Q: What does r²SCAN give for tetragonal KNa8Ag4 (I4/mmm)?
A: The density ρ is 3.06 g/cm3, the signed distance to the hull of all other phases (positive above) is 57 meV/atom, the cohesive energy E_c is 1.59 eV/atom and the DOS(E_F) is 0.32 per eV per atom.

Q: What does r²SCAN give for orthorhombic Y5Ga2O2 (031) (Imma)?
A: The electron work function is 3.36 eV.

Task: estimate the r²SCAN result for Tl2In (Cmmm).
Answer: V/N 28.9 Å³/atom

Q: What does r2SCAN with spin-orbit coupling give for Sc2GeTe (R-3m)?
A: The E_inv (r2SCAN, negative for inverted bands) is 0.22 eV.

Task: estimate the HSE result for monoclinic In3AlN4 (Cm).
Answer: computed minimum direct energy gap 1.44 eV

Task: estimate the r2SCAN+rVV10 result for MnP-type PdGe (111).
Answer: electron work function 4.72 eV

Q: What does Meep, on r2SCAN+D4 give for 1T-ZrTe2 (P-3m1)?
A: The 248 nm extinction ratio as a wire-grid polarizer is 30.0 dB and the wire-grid polarizer transmittance at 248 nm is 45 %.

Q: What does r²SCAN give for orthorhombic RbAg3Al2 (Cmcm)?
A: The density ρ is 5.57 g/cm3, the signed distance to the hull of all other phases (positive above) is -25 meV/atom, the cohesive energy E_c is 2.86 eV/atom and the DOS(E_F) is 0.26 per eV per atom.

Q: What does r²SCAN give for the (10-1) surface of Ba2YAs3 (C2/m)?
A: The specific surface energy is 0.06 J m⁻².

Q: What does HSE06, of the electrons alone, at long wavelengths give for orthorhombic Dy2(SeO4)3 (Pbcn)?
A: The birefringence δ is 0.014 and the index of refraction is 1.558.

Q: What does r²SCAN give for BaSiTeO6 (P312)?
A: The incompressibility is 117 GPa.

Task: estimate the r²SCAN result for orthorhombic ZnIn2GeN4 (Pmn2_1) (temperature: 300).
Answer: largest eigenvalue of κ_lat (r2SCAN, phonon BTE, T = 300 K) 36.38 W/m-K, κ_L (avg., isotopically pure, 300 K, r2SCAN-BTE) 34.30 W/m-K, four-phonon scattering rate of heat-carrying phonons normalized to their total rate at 300 K (Boltzmann equation, r2SCAN functional) 3.8 %, thermal-conductivity-weighted median phonon mean free path at 300 K from r2SCAN BTE calculations 283.8 nm, phononic thermal conductivity κ_ph parallel to the crystallographic a axis at 300 K from the BTE at the r2SCAN level 31.33 W/m-K and lattice contribution to the thermal conductivity along b at 300 K (Boltzmann transport, r2SCAN meta-GGA) 31.99 W/m-K

Task: estimate the r²SCAN result for orthorhombic TiMo3 (015) (Immm).
Answer: electron work function 3.94 eV

Q: What does r²SCAN give for monoclinic HgAuS (C2/m)?
A: The density ρ is 9.55 g/cm3 and the signed distance to the hull of all other phases (positive above) is -11 meV/atom.

Q: What does phonons at Γ and the response to a field (r2SCAN+rVV10) give for MgZn3S4 (P-43m)?
A: The DC dielectric constant specified in the AMSET settings is 7.9 and the effective polar phonon energy is 45 meV.

Q: What does r²SCAN give for tetragonal MgZr4N5 (I4/m)?
A: The reflectance contrast between polarisations at 633 nm is 18 points, the average interband ε_2 from 800 to 2500 nm is 13.0, the volume-normalized absorption cross-section of a small spherical particle in water, averaged over λ = 700–1350 nm is 3.7 μm² per μm³ and the volume-normalized absorption cross-section of a small spherical particle in water, averaged over λ = 400–700 nm is 45.0 μm² per μm³.

Task: estimate the r²SCAN result for orthorhombic HgZn3Te4 (Pmn2_1).
Answer: shear elastic modulus 21 GPa and Young's modulus of elasticity 56 GPa

Task: estimate the r²SCAN result for hexagonal LaPt2B (11-20) (P6_222).
Answer: electron work function 3.20 eV

Task: estimate the r2SCAN+rVV10 result for tetragonal Mg4Te3Se (P-4m2).
Answer: ΔH_f -1.12 eV/atom

Task: estimate the r2SCAN+rVV10 result for monoclinic Zn3SbI3 (Pm).
Answer: V/N 33.2 Å³/atom

Q: What does r²SCAN give for monoclinic Hf3ZrO (C2/m)?
A: The logarithmic moment ω_log of the Eliashberg spectral function at the r2SCAN level is 14.9 meV and the λ⟨ω²⟩ is 122 meV².

In experiments on USi2 (P6/mmm), the volume is 20.08 Å³/atom (diffraction).
Task: estimate the r²SCAN result for β-USi2 (P6/mmm).
Answer: V/N 18.6 Å³/atom

Q: What does r²SCAN give for Sr2Ru3Ga (R-3m)?
A: The root mean square Fermi velocity is 5.03 10⁵ m/s, the ω_p,a is 4.95 eV, the plasma frequency along the b axis is 4.95 eV and the c-axis plasma frequency is 3.52 eV.

Q: What does r2SCAN+rVV10 give for tetragonal In4As3S (102) (I-42m)?
A: The electron work function is 4.06 eV.